Simulation summary

Q: What does hybrid DFT (HSE06) give for a (11-20)-oriented surface of AgInTi (#194) (t_film = 7.0 Å)?
A: The electron work function is 4.53 eV.

Q: What does HSE12s give for a (010)-oriented surface of AsPd2Te (#14) (t_film = 9.7 Å)?
A: The D(E) averaged from about 0.2 eV below to about 0.2 eV above E_F is 0.427 states/eV per atom.

Task: estimate the DFT (r2SCAN) result for a neutral Ag antisite on the Cu site (site 3 of 3) in AgCu7 (#65) (32-atom supercell, Cu-rich conditions).
Answer: formation energy E_f -0.05 eV

Q: What does DFT (r2SCAN) give for a (101)-oriented surface of In3O2Y6 (#139) (t_film = 13.7 Å)?
A: The electron work function is 2.65 eV.

Q: What does r2SCAN+D3(BJ) give for a neutral Ti vacancy (site 2 of 3) in Mo4N8RuTi3 (#8) (supercell of 32 atoms)?
A: The D(E) averaged from about 0.4 eV below to about 0.4 eV above E_F is 0.325 states/eV per atom.

Q: What does HSE06+D3(BJ) give for an As-for-Te substitution (next to 3 In) in ordered In0.625Ga0.375Te0.25Se0.75 (#156) (on 1 of 6 sublattice sites)?
A: The calculated largest eigenvalue gap in the neighborhood of the Fermi level is 0.729 eV and the calculated electronic gap between occupied and empty levels is 0.000 eV.

Task: estimate the DFT (PBEsol) result for As substituting for Ga in Ga2S2Te (I41md) (1 in 12).
Answer: substitutional energy 2.32 eV

Q: What does DFT (PBEsol) give for a (0001)-oriented surface of Ga4Mn3 (#166) (t_film = 13.0 Å)?
A: The ⟨d_NN⟩ is 2.468 Å, the slab thickness between the outermost nuclei is 11.43 Å and the shortest interatomic contact is 2.420 Å.

Task: estimate the DFT (PBEsol) result for a Li-for-Mg substitution in Ga2HfMgO6 (#146) (on 1 of 4 sublattice sites).
Answer: calculated largest eigenvalue gap in the neighborhood of the Fermi level 3.590 eV and calculated electronic gap between occupied and empty levels 0.000 eV

Task: estimate the DFT (r2SCAN) result for Sr2MnCu3Ge4 (C222).
Answer: D(E) averaged from about 0.4 eV below to about 0.4 eV above E_F 0.389 states/eV per atom, spin polarization near E_F 13.78 % and maximum spin magnetic moment on a single atom 3.791 μ_B

Q: What does hybrid DFT (HSE06) give for the (001) surface of PdHg (P213) (5.2 Å film) (remark: doubtful: it includes the strain energy of another functional's geometry)?
A: The surface energy γ is 0.69 J/m^2.

Task: estimate the rVV10 result for MnPSe4 (#12).
Answer: mean interlayer distance 5.901 Å

Task: estimate the HLE17 result for a Pt-for-Cu substitution in 2H-copper aluminum oxide (#194) (on 1 of 8 sublattice sites).
Answer: total spin moment per cell 0.926 μ_B and maximum spin magnetic moment on a single atom 0.328 μ_B

Task: estimate the DFT (r2SCAN) result for SnO2 (C2/m).
Answer: average volume per atom 12.8 Å^3/atom
In the lab, SnO2 (P42/mnm) shows a volume of 11.91 Å³/atom (diffraction).

Q: What does DFT (r2SCAN) give for ordered In0.5Al0.5P0.5Sb0.5 (#11)?
A: The formation enthalpy is -0.15 eV atom⁻¹.

Task: estimate the MACE-MPA-0 (machine-learned potential) result for a W-for-Mn substitution in L10 manganese aluminum (on 1 of 16 sublattice sites) (remark: doubtful: it relaxed to a cell whose proportions differ from the given one's by over 8%).
Answer: substitutional energy 1.13 eV